Computed values

Ta3Nb3P2N4 (P1) / PBE / cell volume per atom: 12.7 A^3/atom
B1 KCl / SevenNet-l3i5 (machine-learned potential) / cell volume per atom: 32.6 A^3/atom; vs experimental value: volume 30.94 Å³/atom (diffraction)
tetragonal MoFeCuMg (P4mm, #99) / PET-OMat-S (machine-learned potential) / cell volume per atom: 14.4 A^3/atom
tetragonal LaIrSi3 (I4mm, #107) / MACE-MPA-0 (machine-learned potential) / cell volume per atom: 18.3 A^3/atom; vs experimental value: volume 17.99 Å³/atom (diffraction)
monoclinic Hf2GeSiO8 (C2/m, #12) / SevenNet-0 (machine-learned potential) / cell volume per atom: 10.7 A^3/atom
orthorhombic MgZn3O4 (Amm2, #38) / PBEsol / cell volume per atom: 12.4 A^3/atom
orthorhombic TiPtSiGe (Pmc21, #26) / PBE / cell volume per atom: 16.3 A^3/atom
cubic perovskite YAlO3 / r²SCAN / cell volume per atom: 10.0 A^3/atom; vs experimental value: YAlO3 (P63/mmc): volume 12.34 Å³/atom (diffraction)
monoclinic W2MoSi6 (C2/m, #12) / r²SCAN / cell volume per atom: 13.4 A^3/atom
In4AsP3 (P-43m) / PBE / cell volume per atom: 27.2 A^3/atom
monoclinic In2HfSiO7 (Cm, #8) / PBEsol / cell volume per atom: 13.5 A^3/atom
hexagonal AuS (P63mc, #186) / PBEsol / cell volume per atom: 21.6 A^3/atom
orthorhombic BaSnZr2O6 (Pmm2, #25) / r²SCAN / cell volume per atom: 14.8 A^3/atom
hexagonal Ge3Sn3P2N6 (P-6, #174) / PBE / cell volume per atom: 18.0 A^3/atom
trigonal Ga2Al2Sb3P (P3m1, #156) / PBE+D3(BJ) / cell volume per atom: 26.8 A^3/atom
tetragonal Ag4WO4 (I4/mmm, #139) / r²SCAN / cell volume per atom: 14.2 A^3/atom